crystal, symmetry, system, method, remark, result, experiment
Ta3P5, Cmcm, "+3% biaxial strain in the (010) plane, other dimensions held", r2SCAN, -, calculated electronic band gap 0.00 eV, -
hexagonal diamond silicon, P6₃/mmc, -1% [0001] uniaxial strain, PBEsol, -, cell volume per atom 19.9 Å³ per atom, unstrained Si (Fd-3m): volume 20.02 Å³/atom (diffraction)
trigonal La₃LuO₆, P3m1, at 10 GPa, HSE06, -, lattice parameter a 3.794 angstrom; unit-cell edge length c 11.56 angstrom; density 7.926 g/cc; mean nearest-neighbour (NN) spacing 2.312 angstrom; shortest Lu–neighbor distance in the first coordination shell 2.129 angstrom; largest Lu–ligand distance in the first coordination shell 2.231 angstrom, -
chalcopyrite copper gallium telluride, I4̄2d, -, PET-OMat-S (machine-learned potential), -, cell volume per atom 28.2 Å³ per atom, -
orthorhombic Co₅Ga, Cmmm, -, PBEsol, -, electronic density of states near the Fermi level (within about 0.2 eV) 1.317 states/eV per atom; spin polarization around the Fermi energy -65.40 %; Voigt–Reuss–Hill shear modulus 84.17 GPa; Young's modulus (Voigt–Reuss–Hill average) 223.2 GPa; highest spin magnetic moment among all atomic sites 1.457 μB; Hill-averaged Poisson ratio 0.326, -
YCuIn5, P4/mmm, -, HSEsol, without LO-TO splitting, ω_max(Γ) 178 cm^-1, -
linzhiite (iron disilicide), -, -, HSE06, without LO-TO splitting, ω_max(Γ) 581 cm^-1, -
cubic LaAuCu₄, F4̄3m, -, r2SCAN, -, calculated electronic band gap 0.00 eV, -
monoclinic silver plumbite (Ag₂PbO₂), C2/c, "(010) biaxial strain, ε = -2.4%", HSE06, -, calculated electronic band gap 2.17 eV, -
zinc-blende indium phosphide, F4̄3m, -, GW (G₀W₀@r2SCAN), -, calculated lowest direct bandgap 1.343 eV, "band gap 1.34 eV (zinc blende, 300 K)"
trigonal Sc₅InN₆, P3̄m1, -, LDA, doubtful: the gap is so narrow that the bands may be inverted, directionally averaged hole effective mass (harmonic mean) 0.384 m_e, -
tetragonal Ni₈Sn, I4/mmm, "(001) biaxial strain, ε = +1.5%", PBEsol, -, electronic density of states near the Fermi level (within about 0.2 eV) 1.463 states/eV per atom; spin polarization around the Fermi energy -53.77 %; highest spin magnetic moment among all atomic sites 0.394 μB; E(ε) − E(0) 3.586 meV per atom; direction-averaged in-plane stress σ_ip (positive for tension) 3.238 GPa, -
Ti3V3Mo2WCo3, Imm2, -, SevenNet-0 (machine-learned potential), -, polycrystalline shear wave velocity 1.977 km/s; θ_D from the mean sound velocity 277.7 K, -
tetragonal NbSiAs, P4/nmm, -, optB88-vdW, -, cell volume per atom 16.7 Å³ per atom, volume 16.04 Å³/atom (diffraction)
beta-TaNO, P2₁/c, "(010) biaxial strain, ε = +1.6%", PET-OMAD-S+D3(BJ) (machine-learned potential), -, E(ε) − E(0) 7.926 meV per atom; direction-averaged in-plane stress σ_ip (positive for tension) 7.523 GPa, -
Cu2SbPS8, C2, -, LDA, doubtful, average electron effective mass 0.86 m_e, -